Calculated properties

Formula & Space group & System & Method & Remark & Energy of formation [eV/atom] & lab value \\
\hline
ZrHf2O6 & C222 & - & GGA-PBE & doubtful: it includes the strain energy of another functional's geometry & -3.3 & - \\
V$_{17}$Sm$_2$C$_3$ & R-3m & - & GGA-PBE & - & -0.1 & - \\
rhombohedral Bi$_3$AlO$_6$ & No. 146 & - & SevenNet-l3i5 (machine-learned potential) & - & -1.5 & - \\
Pb$_2$CdMgO$_4$ & Pm & - & GGA-PBEsol & doubtful: it includes the strain energy of another functional's geometry & -1.4 & - \\
ZrTiN$_2$ & P4/mmm & - & GGA-PBEsol & - & -1.8 & - \\
Pd$_4$GeSi$_3$ & R3 & - & PET-OMat-S (machine-learned potential) & - & -0.4 & - \\
CaPbCrNbO6 & F-43m & - & GGA-PBEsol & - & -2.3 & - \\
NbZrPb$_2$O$_6$ & R3m & - & MACE-MPA-0 (machine-learned potential) & - & -2.3 & - \\
TiLiC$_2$O$_6$ & R32 & - & GGA-PBE & - & -1.8 & - \\
NbHfSr$_2$O$_6$ & P4/mmm & - & GGA-PBE & - & -3.0 & - \\
ZnMnTe$_2$ & R3m & - & GGA-PBE & not the ground state; doubtful: it includes the strain energy of another functional's geometry & -0.2 & - \\
SnYb$_3$O & Pm-3m & - & SevenNet-l3i5 (machine-learned potential) & - & -1.8 & - \\
VInO$_4$ & I4$_1$/a & - & r²SCAN & doubtful: it includes the strain energy of another functional's geometry & -2.2 & - \\
MoWN$_2$ & P6$_3$/mmc & - & PET-MAD-S 1.6 (machine-learned potential) & - & -0.4 & - \\
SnAgKF$_6$ & F-43m & - & PET-MAD-S 1.6 (machine-learned potential) & - & -2.5 & - \\
HfTi$_2$PbS$_6$ & P4/mmm & - & GGA-PBE & - & -0.8 & - \\
SiGeO$_4$ & I-4m2 & - & MACE-MPA-0 (machine-learned potential) & - & -2.2 & - \\
V$_2$CP & P4/mmm & - & GGA-PBE & - & -0.1 & - \\
TaGe$_2$ & Fddd & - & PW91 & doubtful: it includes the strain energy of another functional's geometry & -0.1 & - \\
Ta3C2 & P63/mmc & - & GGA-PBEsol & doubtful: it includes the strain energy of another functional's geometry & -0.4 & - \\
AlGaN$_2$ & R3m & - & PET-OMAD-S (machine-learned potential) & - & -0.3 & - \\
PbHg$_4$SiP$_4$ & Amm2 & - & GGA-PBEsol & doubtful: the cell's symmetry or starting geometry may have kept it from a lower structure & 0.2 & - \\
IrPdGe & P4/nmm & - & rSCAN & - & -0.3 & - \\
MgAu3 & Pm-3m & - & LDA & - & -0.4 & - \\
Sn$_2$TaTe$_6$ & P-3m1 & - & PET-OMat-S (machine-learned potential) & doubtful: it includes the strain energy of another functional's geometry & -0.1 & - \\
AlFeCo$_2$ & Cmmm & Cmmm-ordered, unlike-pair fraction 67% & LDA & doubtful: it includes the strain energy of another functional's geometry & -0.3 & AlFeCo2 (alloy, Pm-3m): formation enthalpy -90 kJ/mol (298 K, high-temperature direct synthesis calorimetry) \\
NbSeTe & P3m1 & - & r²SCAN & doubtful: it includes the strain energy of another functional's geometry & -0.7 & - \\
TiWO5 & Pmma & - & GGA-PBE & - & -2.4 & - \\
CuAl & R-3m & - & r²SCAN & doubtful: it includes the strain energy of another functional's geometry & -0.1 & CuAl (C2/m): formation enthalpy -9.8 kcal/mol (298 K) \\
Cu$_7$AgO$_4$ & P2/m & - & GGA-PBEsol & - & -0.4 & - \\
InAuPdSn & F-43m & - & RPBE & doubtful: it includes the strain energy of another functional's geometry & 0.0 & - \\
InCuO & C2/c & - & GGA-PBEsol & - & -0.5 & - \\